Calculations on GeLi₂S₂Se₂Sr (C2) with DFT-PBEsol yield a hole mass (harmonic mean over directions) of 0.671 m_e.
Measurements on unstrained Cs2ZrCl6 (Fm-3m) find a volume of 31.31 Å³/atom (diffraction). With vdW-DF-cx, we obtain for cesium zirconium chloride (P3̄m1) (uniaxially strained by +1% along [11̄00]) a volume of 30 Å³/atom.
With DFT-HSE06, we obtain for AlCuMg₂Se₄ (I4̄2m) ((100) plane strained biaxially by +3%) a lowest optical phonon at the zone centre (negative if imaginary) of 69.03 cm⁻¹.
Calculations on HfZrSe2Te2 (Cm) with r²SCAN+D3(BJ)-ATM yield a calculated band gap of 0.0 eV.
With SevenNet-0+D3(BJ) (machine-learned potential), we obtain for LuAl2N3 (Imm2) a lowest optical phonon at the zone centre (negative if imaginary) of 156.9 cm⁻¹.
Calculations on Ta7Pt (I4/mmm) with DFT-r2SCAN yield a density of 17.33 g/cm³, a mean distance to the nearest neighbour of 2.809 Å, a lattice constant a of 4.612 Å, a lattice constant c of 13.17 Å and a mean distance from the Ta site to its first shell of neighbours of 2.985 Å.
Calculations on HgNa₂Se₄Sn (I4̄) with DFT (LDA) (remark: doubtful: it includes the strain energy of another functional's geometry) yield a formation energy of -0.6 eV/atom.
With B3LYP, we obtain for O₆Pt₂Ti (P3̄1m) a calculated band gap of 2.5 eV.
With SevenNet-0 (machine-learned potential), we obtain for BrF₂Rb (P6₃/mmc) (remark: without LO-TO splitting) a highest zone-center phonon of 424 cm-1.
Calculations on Al₂InP₃ (P6₃22) ((101̄0) plane strained biaxially by -3.6%) with DFT-HSE06 (remark: without LO-TO splitting) yield a highest zone-center phonon of 410 cm-1.
With DFT-PBEsol, we obtain for NaY2AgSe4 (P2/m) a mean electronic relative permittivity of 7.860 and a long-wavelength refractive index (mean over directions) of 2.804.
Calculations on Hf2Ti3VN6 (P-3m1) with PET-MAD-S 1.6 (machine-learned potential) yield an elastic constant C44 of 185.8 GPa, a Poisson's ratio (Hill average) of 0.253, a longitudinal speed of sound in a polycrystal of 7.143 km/s, a transverse speed of sound in a polycrystal of 4.106 km/s and an elastic Debye temperature of 628.1 K.
With DFT (LDA), we obtain for HScSe (P6̄m2) a formation energy of -1.4 eV/atom.
Calculations on MgYScAl (F-43m) with DFT-r2SCAN yield a resistivity at 300 K of 28 μΩ cm.
Calculations on InSbSeTe₂ (C2/m) (at the lattice parameters of BiSbSeTe₂) with r²SCAN+D3(BJ) yield a mean distance to the nearest neighbour of 2.844 Å and a mean distance from the In site to its 6 nearest neighbours of 2.912 Å.
With HSEsol, we obtain for PtSb2 (Fm-3m) a density of states within about 0.2 eV of the Fermi level of 0.274 states/eV per atom and a mean Fermi velocity of 8.562 10⁵ m/s.